ScAlN2 [R-3m] | r2SCAN meta-GGA | compression modulus 238 GPa
Bi2O3 (bismuth oxide) [P23, cubic] | r2SCAN meta-GGA | compression modulus 43 GPa; vs experiment: Bi2O3 (alpha, monoclinic, P21/c): bulk modulus 85.4 GPa (powder, 300 K, high-pressure synchrotron XRD)
NiMnF8 [Imm2, orthorhombic] | r2SCAN+rVV10 | compression modulus 62 GPa
LaMoO5 [P-1] | r2SCAN meta-GGA | compression modulus 80 GPa
CaPtIn2 [Cmcm, orthorhombic] | r2SCAN meta-GGA | compression modulus 75 GPa
Zn3ScN3 [P63/mmc] | r2SCAN meta-GGA | compression modulus 170 GPa
NaAgAu2Ti2O6 [C2/m, monoclinic] | r2SCAN meta-GGA | compression modulus 126 GPa
Ba2BeSiO2N2 [Cmc21, orthorhombic] | r2SCAN+rVV10 | compression modulus 102 GPa
BaMgPd [P4/nmm, tetragonal] | DFT (PBEsol) | compression modulus 30 GPa
InGa3O6 [P-1, triclinic] | r2SCAN meta-GGA | compression modulus 165 GPa
Cu2FeInSe4 [I-42m, tetragonal] | r2SCAN+rVV10 | compression modulus 70 GPa
Zr4ON3 [Cmmm, orthorhombic] | r2SCAN meta-GGA | compression modulus 239 GPa